formula, space group, case, measured, functional, remark, result
orthorhombic AlOCl (aluminum chloride oxide), "Pmmn, orthorhombic", "two-dimensional (2D) nanosheet, layer count 1", -, PBEsol+D3, -, electron affinity 1.7 eV
Ba5Al5Pb, P-6m2, "Zn substituting for Al (3-fold site), 1 in 15", -, PBEsol, -, average DOS within approximately ±0.4 eV of the Fermi level 0.510 states/eV per atom
MoSeTe, Pm, "sheet, 1 layer", -, optB88-vdW, doubtful: it includes the strain energy of another functional's geometry, ΔEf -0.3 eV/atom
orthorhombic GeSc₂SeTe₃, "Imm2, orthorhombic", "(010) slab, 8.8 Å slab", -, PET-OMAD-S (machine-learned potential), -, surface energy 0.4 J m⁻²
β-Si3N4, P63/m, -, "Si3N4 (c (cubic), Fd-3m): band gap = 4.8 eV", GLLB-SC, -, theoretical min. direct gap 7.455 eV
monoclinic Ga₅P₄As, "Cm, monoclinic", "Ge atom occupying a Ga lattice site (Ge_{Ga}) (site 2 of 5), 1 in every 15 substituted", -, PET-MAD-S 1.6+D3(BJ) (machine-learned potential), -, substitutional energy 1.1 eV
InP (indium monophosphide), -, -, "formation enthalpy = -75 kJ/mol (298 K, thermochemical tables)", PBE, -, ΔEf -0.2 eV/atom
cubic CoTi, "Pm3̄m, cubic", "(110) slab, 10.4 Å slab", -, PBEsol, -, average nearest-neighbor distance ⟨dNN⟩ 2.467 Å; extent of the slab's atomic coordinates along the surface normal 8.392 Å; smallest interatomic separation 2.342 Å
monoclinic NaHS (sodium sulfhydrate), "P2₁/m, monoclinic", "neutral vacancy on the H sublattice (V_{H}), 36-atom cell, chemical potentials of the pure elements", -, LDA, doubtful: it includes the strain energy of another functional's geometry, ΔEf 1.8 eV
monoclinic W₂NbS₃Se₃, "Cm, monoclinic", "two-dimensional (2D) nanosheet, 2 layers thick", -, PBE+D3(BJ), doubtful, work function Φ 5.5 eV
trigonal Ag₂ScNaAsP, "P321, trigonal", -, -, HSE06, doubtful: it includes the strain energy of another functional's geometry, "E_mix (ref. NaScAg₂As₂ and NaScAg₂P₂, both P6̄2m) 9.926 meV atom⁻¹"
trigonal Zn₂SSe, "P3m1, trigonal", "Fe atom occupying a Zn lattice site (Fe_{Zn}) (next to 3 S and 1 Se), +3% biaxial strain in the (0001) plane, 1/18 doping", -, PBE, -, unit cell dimension a 4.067 Å; unit cell dimension c 6.371 Å; mean dopant-site bond length (CN = 4) 2.430 Å; per-atom volume change ΔV/V0 -0.164 %
D023 zirconium trialuminide, "I4/mmm, tetragonal", "Zn atom occupying an Al lattice site (Zn_{Al}) (site 2 of 3), 3.33% Zn substitution", -, LDA, -, average DOS within approximately ±0.4 eV of the Fermi level 0.280 states/eV per atom
ZrSiC2, R3m, "(11-20) surface, 6.6 Å film", -, PBEsol, -, VBM depth below vacuum 3.3 eV
CdZnS2, P3m1, "(11-20) surface, 5.9 Å film", -, HSE03, -, theoretical min. direct gap 3.191 eV
orthorhombic WSSe, "Imm2, orthorhombic", -, "WSSe (P3m1): optical gap = 1.9 eV (film, 1 layer, 0 K, photoluminescence)", PBE+D3(BJ), -, theoretical band gap Eg 0.9 eV
rock-salt lanthanum monotelluride, -, "Sc atom occupying a La lattice site (Sc_{La}), 1 in every 16 substituted", -, PBEsol, -, average DOS within approximately ±0.4 eV of the Fermi level 0.736 states/eV per atom
trigonal In₂BAs₃, "P3m1, trigonal", "(112̄0) slab, 6.1 Å slab", -, PBE, -, VBM depth below vacuum 4.6 eV
HfWC, P3m1, -, -, SevenNet-l3i5 (machine-learned potential), -, isotropic shear modulus μ (Hill approximation) 84.02 GPa; Young's modulus (Voigt–Reuss–Hill average) 226.3 GPa; second-order elastic constant C11 353.9 GPa; second-order elastic constant C12 167.3 GPa; second-order elastic constant C13 201.7 GPa; second-order elastic constant C33 366.4 GPa
orthorhombic Sn₃CuO₄, "Pmm2, orthorhombic", "two-dimensional (2D) nanosheet, layer count 1", -, PBE+D3+U, -, average DOS within approximately ±0.2 eV of the Fermi level 0.105 states/eV per atom
tetragonal TaTeF₂, "P4/mmm, tetragonal", "As atom occupying a Te lattice site (As_{Te}), 1 in every 8 substituted", -, PBEsol, -, unit cell dimension a 4.048 Å; unit cell dimension c 5.294 Å; mean dopant-site bond length (CN = 2) 2.462 Å; per-atom volume change ΔV/V0 -0.985 %
monoclinic SnPbO₂, "P2₁/m, monoclinic", "two-dimensional (2D) nanosheet, 2 layers thick", -, HSE06@PBE, -, theoretical min. direct gap 2.791 eV
SrCu2O3, Cmmm, "(100) surface, 8.0 Å film", -, CHGNet 0.3.0 (machine-learned potential), -, surface energy 0.5 J m⁻²
hexagonal SrNaP, "P6̄2m, hexagonal", -, -, PBEsol, -, average volume per atom 25 Å³/atom
rhombohedral BeGePAs, "R3m, rhombohedral", -, -, MACE-MPA-0 (machine-learned potential), -, lowest optical-branch frequency at the BZ center (negative for an imaginary mode) 85.65 cm⁻¹
trigonal Mg₄GeSiO₈, "P3m1, trigonal", "neutral vacancy on the O sublattice (V_{O}) (site 2 of 4), 28-atom cell, chemical potentials of the pure elements", -, PBE, doubtful: it includes the strain energy of another functional's geometry, ΔEf 6.0 eV
GaAlNAs, P3m1, "neutral Al-on-Ga antisite (4-fold site), 32-atom cell", -, r2SCAN, -, average outward relaxation of the first-neighbor shell around the defect -0.069 Å; maximum host-atom displacement Δr_max 0.078 Å
hexagonal Cu₅Ca, "P6/mmm, hexagonal", "Zr atom occupying a Ca lattice site (Zr_{Ca}), 1 in every 6 substituted", -, PBEsol, -, unit cell dimension a 4.973 Å; unit cell dimension c 4.018 Å; mean dopant-site bond length (CN = 18) 3.041 Å; per-atom volume change ΔV/V0 -1.317 %
hexagonal close-packed palladium, -, "(0001) slab, 9.1 Å slab", -, PBE, -, average DOS within approximately ±0.2 eV of the Fermi level 2.336 states/eV per atom
1T-hafnium(IV) selenide, "P3̄m1, trigonal", "Br atom occupying a Se lattice site (Br_{Se}), 1 in every 18 substituted", -, PBE+D3(BJ), -, unit cell dimension a 3.713 Å; unit cell dimension c 6.118 Å; mean dopant-site bond length (CN = 3) 2.810 Å; per-atom volume change ΔV/V0 -0.212 %
chalcopyrite CdSiAs2, I-42d, -, formation enthalpy = -74.5 kJ/mol, r2SCAN, -, ΔEf -0.2 eV/atom
orthorhombic SbNbO₄, "Pmn2₁, orthorhombic", -, -, PBE+D3(BJ), -, ΔEf -2.1 eV/atom